We ran MS-PBEl on Si substituting for Al (site 3 of 5) in Sr2MgAl7 (space group P-4m2) (1 in 28) and found that its density of states within about 0.4 eV of the Fermi energy is 0.242 states/eV per atom.
We ran hybrid DFT (HSE06) on Ti5C4N (space group R-3m, rhombohedral) and found that its density of states within about 0.4 eV of the Fermi energy is 0.155 states/eV per atom.
When V16AlIn (space group C2/m, monoclinic) is calculated with GAM, the cell volume per atom is 14.1 Å³ per atom.
When FeMoO4Cl (space group P4/nmm, tetragonal) is calculated with r2SCAN+rVV10 (remark: not the ground state), the a is 6.660 Å, the c lattice constant is 5.236 Å, the ρ is 3.592 g/cc, the average nearest-neighbor distance is 1.855 Å and the average interlayer distance d is 5.236 Å. As measured, it has a = 6.685, c = 5.089 Å (diffraction).
We ran hybrid DFT (HSE06) on RhSn4 (space group Ccce, orthorhombic) and found that its calculated band-gap energy is 0.00 eV.
When a Ru atom occupying a Ge lattice site in perovskite ZnGeO3 (space group Pnma, orthorhombic) (1/8 substitution) is calculated with hybrid DFT (HSE06) (remark: doubtful: two programs disagree under PBEsol), the max. atomic spin moment ms is 1.308 Bohr magnetons.
We ran r2SCAN+rVV10 on Pt3In7 (space group Im-3m, cubic) and found that its density of states within about 0.4 eV of the Fermi energy is 0.234 states/eV per atom.
When the (100) surface of CeOBiS2 (space group P4/nmm) (8.0 Å film) is calculated with DFT (PBEsol), the electron spin polarization in an energy window around EF is 81.16 % and the max. atomic spin moment ms is 0.617 Bohr magnetons.
When RbH3O2 (space group Cc, monoclinic) is calculated with hybrid DFT (HSE06), the calculated widest gap in the density of states around EF is 5.962 eV and the calculated occupied-unoccupied gap is 5.962 eV.
We ran DFT (r2SCAN) on a (111)-oriented film of Ti6In2N (thickness ≈ 10 Å, indices referred to the ordered cell, Fe substituted for the outermost In) (remark: doubtful) and found that its density of states within about 0.2 eV of the Fermi energy is 0.819 states/eV per atom and its max. atomic spin moment ms is 2.604 Bohr magnetons.
When the neutral Ni vacancy in IrNiCu2Al4 (space group Cmm2, orthorhombic) (32-atom host supercell) is calculated with AM05, the density of states within about 0.4 eV of the Fermi energy is 0.297 states/eV per atom.
We ran DFT (r2SCAN) on an As atom occupying a Ge lattice site in WGe2 (space group I4/mmm, tetragonal) (1/18 substitution) and found that its substitution energy is 0.28 eV.
When a Nb atom occupying a Hf lattice site in Hf4InSn (space group P4/mcc, tetragonal) (1/16 substitution) is calculated with DFT (PBEsol), the substitution energy is 0.36 eV.
We ran BEEF-vdW on a neutral O interstitial in Sn2Si4CGe5 (space group R3) (24-atom cell, from the pure elements) (remark: doubtful: it includes the strain energy of another functional's geometry) and found that its E_form is -2.80 eV.
We ran rVV10 on HfSe2 (space group R-3m) and found that its cell volume per atom is 26.4 Å³ per atom.
When Cs2NaYCl6 (space group Fm-3m) is calculated with HSE06+SOC, the calculated widest gap in the density of states around EF is 6.510 eV and the calculated occupied-unoccupied gap is 6.510 eV.
When a neutral interstitial Cu atom in CdHgZn2Te4 (space group Amm2, orthorhombic) (32-atom host supercell) is calculated with DFT (r2SCAN), the maximum displacement of a host atom from its unrelaxed position is 0.173 Å.
We ran MS-PBEl on Cu2SiTe4 (space group I-42m, tetragonal) and found that its density of states within about 0.4 eV of the Fermi energy is 0.589 states/eV per atom.
We ran r2SCAN+SOC on A15 Ti3Au and found that its density of states within about 0.4 eV of the Fermi energy is 0.987 states/eV per atom.
When the (100) surface of FePt (space group C2/m) (17.3 Å film) is calculated with DFT (PBEsol), the average nearest-neighbor distance is 2.581 Å, the film thickness measured between the outermost atomic centers is 15.19 Å and the smallest interatomic separation is 2.553 Å.
When the neutral C vacancy in Ti4C2AsSe (space group P-6m2, hexagonal) (vs. pure elements, 32 atoms/cell) is calculated with DFT (r2SCAN), the E_form is 2.92 eV.
When the (100) surface of Pb2SeTe (space group Pmn21) (4.5 Å film) is calculated with TM, the ionization potential (IP) is 4.78 eV.
When La2Pd6P (space group R-3m, rhombohedral) is calculated with DFT (r2SCAN), the formation energy from the elements is -0.90 eV/atom.
We ran DFT (PBEsol) on a Re atom occupying a W lattice site in WAlO4 (space group C2/m, monoclinic) (1/6 substitution) and found that its net spin magnetisation per cell is 1 Bohr magnetons and its max. atomic spin moment ms is 0.361 Bohr magnetons.